Simulation summary

diyttrium carbide electride [R-3m] by LDA -> volume 21.6 Å³/atom [experiment: volume 22.71 Å³/atom (diffraction)]
Ta [Im-3m] by PBE -> volume 18.3 Å³/atom [experiment: volume 18.01 Å³/atom (diffraction)]
magnesium oxide (MgO) by r²SCAN -> volume 9.2 Å³/atom [experiment: volume 9.28 Å³/atom (77 K, diffraction)]
Ga3P2Sb [I-4m2] by PBE -> volume 24.1 Å³/atom
potassium iodide (KI) [Fm-3m] by r²SCAN+D3(BJ) -> volume 43.2 Å³/atom [experiment: volume 44.09 Å³/atom (diffraction)]
AlBNAs [R3m], [0001] axis strained uniaxially by -1% by PBE+rVV10L -> volume 12.5 Å³/atom
ZrRuPtSi2 [I-4m2] by PET-OMat-S (machine-learned potential) -> volume 15.8 Å³/atom
frankdicksonite (barium fluoride), external pressure of 4 GPa by PBEsol -> volume 18.2 Å³/atom [experiment: BaF2 (Fm-3m) at ambient pressure: volume 19.86 Å³/atom (diffraction)]
antifluorite sodium selenide [Fm-3m] by LDA -> volume 24.5 Å³/atom [experiment: volume 26.31 Å³/atom (diffraction)]
antifluorite lithium sulfide [Fm-3m], (111) in-plane biaxial strain of +2.4% by SevenNet-0 (machine-learned potential) -> volume 16.3 Å³/atom [experiment: unstrained Li2S (Fm-3m): volume 15.62 Å³/atom (diffraction)]
YAlN2 [P3m1] by PBEsol -> volume 14.1 Å³/atom
KLiSe [P4/nmm], (110) in-plane biaxial strain of +0.75% by PET-MAD-S 1.6 (machine-learned potential) -> volume 24.7 Å³/atom [experiment: unstrained KLiSe (P4/nmm): volume 24.62 Å³/atom (diffraction)]
cubic zirconium carbide by PBEsol -> volume 12.7 Å³/atom [experiment: volume 12.98 Å³/atom (298 K, diffraction)]
HfZrCSi [P4/mmm] by r²SCAN -> volume 16.1 Å³/atom
W3Ag [Pm-3m] by PBE -> volume 16.2 Å³/atom
cubic boron phosphide, external pressure of 5 GPa by PET-OMAD-S (machine-learned potential) -> volume 11.2 Å³/atom [experiment: BP (F-43m) at ambient pressure: volume 11.77 Å³/atom (diffraction)]